Calculated properties

## Mg2AuIn intermetallic in P4/mmm, calcium incorporated on the magnesium sublattice (Ca_Mg), 1 in 16
DFT (r2SCAN) results
a-axis length: 3.276 angstrom
c: 7.651 angstrom
average distance from the dopant site to its 13 nearest neighbors: 3.187 angstrom
volume change per atom: 1.852 %

## barium strontium antimonide Ba3Sr2Sb3 in P63/mcm, yttrium incorporated on the strontium sublattice (Y_Sr), 1 in 12
DFT (r2SCAN) results
a-axis length: 9.898 angstrom
c: 7.600 angstrom
average distance from the dopant site to its 14 nearest neighbors: 3.801 angstrom
volume change per atom: -0.981 %

## Ni in Fm-3m, Sb substituting for Ni, 1 in 27
DFT (r2SCAN) results
a-axis length: 3.514 angstrom
average distance from the dopant site to its 12 nearest neighbors: 2.536 angstrom
volume change per atom: 3.329 %

## WTaSiC3 in Cm
DFT (r2SCAN) results
a-axis length: 5.517 angstrom
cell length b: 3.183 angstrom
c: 8.459 angstrom
volumetric mass density: 9.589 g/cc
mean nearest-neighbour (NN) spacing: 1.980 angstrom
mean bond length at the W site for 4-fold coordination: 2.056 angstrom

## Cu3Ga3SiSe8 in P-4
DFT (r2SCAN) results
a-axis length: 5.611 angstrom
c: 10.69 angstrom

## zirconium tin platinum selenide ZrSnPtSe6 in P3m1, gallium incorporated on the platinum sublattice (Ga_Pt), 1 in 4
r2SCAN+D3(BJ) results
a-axis length: 3.779 angstrom
c: 17.54 angstrom
average distance from the dopant site to its 6 nearest neighbors: 2.597 angstrom
volume change per atom: -0.857 %

## LaY4Ag intermetallic in P4/mmm
DFT (r2SCAN) results
a-axis length: 3.635 angstrom
c: 14.05 angstrom

## orthorhombic perovskite TiBaO3
DFT (PBEsol) results
a-axis length: 3.954 angstrom
cell length b: 5.655 angstrom
c: 5.672 angstrom
measured: a = 3.99, b = 5.669, c = 5.682 Å (diffraction, on the paper's own axes)

## titanium niobium nitride Ti5Nb3N8 in P-1, molybdenum incorporated on the niobium sublattice (Mo_Nb) (site 1 of 2), 1 in 6
DFT (r2SCAN) results
a-axis length: 3.031 angstrom
cell length b: 5.272 angstrom
c: 10.11 angstrom
average distance from the dopant site to its 6 nearest neighbors: 2.181 angstrom
volume change per atom: -0.378 %

## wurtzite-derived MoZn3N4, oxygen incorporated on the nitrogen sublattice (O_N) (site 2 of 3), 1 in 16
DFT (r2SCAN) results
a-axis length: 6.519 angstrom
cell length b: 5.641 angstrom
c: 5.301 angstrom
average distance from the dopant site to its 4 nearest neighbors: 2.061 angstrom
volume change per atom: 0.296 %

## ilmenite-type MgGeO3 in R-3
hybrid DFT (HSE06) results
a-axis length: 4.936 angstrom
c: 13.74 angstrom
measured: a = 4.932, c = 13.723 Å (ilmenite, 40 K, X-ray powder diffraction)

## CrPt7 intermetallic in Fm-3m
DFT (r2SCAN) results
a-axis length: 7.850 angstrom